MACE-MPA-0 (machine-learned potential) run on Ti4AuC2As (P-6m2), Ag substituting for Au, 1 in 4 finished: substitution energy = 0.7 eV
r2SCAN run on V8Zn (I4/mmm), vanadium-site Mo (next to 12 V and 2 Zn), site fraction 1/24 finished: substitution energy = 0.1 eV
r2SCAN run on Ni3Sn (I4/mmm), Sn-site Al, site fraction 1/8 finished: substitution energy = -1.0 eV
PBEsol run on MgY3Ag4 (P4/mmm), neutral Y vacancy (site 1 of 3), 32 atoms per supercell finished: density of states within about 0.4 eV of the Fermi level = 0.725 states/eV per atom
PET-OMat-S (machine-learned potential) run on Co2Ga3Sn (Fmm2) finished: elastic Debye temperature = 330.9 K
r2SCAN run on Sc3Se (Cmcm) finished: elastic Debye temperature = 385.7 K
WC run on MnAu7In2Sb2 (I4/mmm), neutral Sb-on-In antisite, 24-atom cell, from the pure elements (remark: not the ground state; doubtful: it includes the strain energy of another functional's geometry) finished: formation energy = 0.3 eV
PBEsol run on Na2ThAs2 (P-3m1), neutral As vacancy, 45 atoms per supercell (remark: doubtful) finished: net spin moment of the cell = 0.311 μB, largest spin moment on one atom = 0.014 μB
PBEsol run on Zr6GaAl (P-6m2) finished: density of states within about 0.4 eV of the Fermi level = 0.881 states/eV per atom
HSE06 run on Cd8S5SeTe2 (Pmm2) finished: calculated band gap = 1.4 eV
optB88-vdW run on Hf2CN4 (P-3m1), (11-20)-oriented surface, 5.3 Å thick film finished: surface energy = 1.6 J/m2
HSE03 run on SrRuCoO6 (P312), neutral O vacancy, 27 atoms per supercell finished: calculated widest gap near the Fermi level = 0.922 eV, calculated gap between filled and empty levels = 0.922 eV, net spin moment of the cell = 5 μB, largest spin moment on one atom = 1.371 μB
PBEsol run on Ru2Ge3 (P-4c2), Ge-site Mo (5-fold site), Mo doping level: 4.17% finished: net spin moment of the cell = 2 μB, largest spin moment on one atom = 0.807 μB
r²SCAN+D3(BJ) run on Y3PdZn3Si2 (P31m), neutral Y vacancy, 27 atoms per supercell finished: density of states within about 0.4 eV of the Fermi level = 0.414 states/eV per atom
HSE06 run on SrCaCu2As2 (P-3m1), As-site Te, site fraction 1/8 finished: calculated widest gap near the Fermi level = 0.468 eV, calculated gap between filled and empty levels = 0.000 eV
MACE-MPA-0 (machine-learned potential) run on Y4InSe3 (I4/mmm), neutral H at an interstitial site, 32-atom supercell, elemental reference states finished: formation energy = 0.0 eV
PBEsol run on In6As5Sb (C2) finished: lattice constant a = 6.142 Å, lattice constant b = 18.52 Å, lattice constant c = 6.167 Å
LDA run on MnFe (P-3m1) finished: calculated band gap = 0.0 eV
PBEsol+D3(BJ) run on KLiO (Cmce), (110) surface, 12.8 Å film (remark: doubtful: it includes the strain energy of another functional's geometry) finished: surface energy = 0.8 J/m2
HSE06 run on InGaS3 (P61), neutral S vacancy (site 1 of 3), 30 atoms per supercell finished: mean outward shift of the defect site's first shell of neighbours = -0.148 Å, largest shift of a host atom = 0.675 Å
PBEsol+DMFT run on CoPd3 (P63/mmc) finished: calculated band gap = 0.0 eV
r²SCAN+SOC run on PdCuZnAl (F-43m), (110)-oriented surface, 8.4 Å thick film finished: density of states within about 0.2 eV of the Fermi level = 0.328 states/eV per atom
HSE06 run on Ag2ZnSiO4 (Pc) finished: lattice constant a = 5.469 Å, lattice constant b = 5.533 Å, lattice constant c = 8.818 Å [experiment: a = 5.42 Å (powder X-ray diffraction, on the paper's own axes)]
LDA run on HfTaSnSe6 (P3m1), Ta-site vanadium, site fraction 1/4 finished: net spin moment of the cell = 2.59 μB, largest spin moment on one atom = 1.857 μB
PET-OMAD-S (machine-learned potential) run on Cr3WMo2C6 (P3m1), neutral C vacancy (site 4 of 6), 48-atom supercell, elemental reference states finished: formation energy = 1.5 eV
rev-vdW-DF2 run on VIr2Zn (P4/mmm), (110)-oriented surface, 9.9 Å thick film finished: work function = 5.2 eV
PET-MAD-S 1.6 (machine-learned potential) run on BC2V6 (R-3) finished: shear modulus (Hill average) = 103.4 GPa, Young's modulus (Hill average) = 264.3 GPa, highest zone-centre vibration of the computed cell = 709.7 cm⁻¹, energy of mixing from CV2 and BV2 in the P-3m1 structure = 0.804 meV/atom, Poisson's ratio (Hill average) = 0.278, longitudinal speed of sound in a polycrystal = 7.660 km/s
r²SCAN+D3(BJ)-ATM run on Zr3V2C5 (C2/m) finished: density of states within about 0.4 eV of the Fermi level = 0.392 states/eV per atom
r2SCAN run on Cs2NaVO4 (P21/m), neutral Cu at an interstitial site, 32-atom supercell, elemental reference states finished: formation energy = 3.3 eV
HSE06 run on Ca3CoMnO6 (R-3c), neutral O vacancy, 44 atoms per supercell finished: calculated widest gap near the Fermi level = 1.890 eV, calculated gap between filled and empty levels = 1.890 eV, net spin moment of the cell = 24 μB, largest spin moment on one atom = 3.223 μB [experiment: Ca3CoMnO6 (R-3c): band gap = 1.73 eV (film, UV-visible absorption)]
PBEsol run on YAu4Zn3 (R-3m) finished: bulk modulus = 114 GPa
PBEsol run on Nb4Pt (Fmmm), (100) surface, 3.4 Å film finished: surface energy = 2.7 J/m2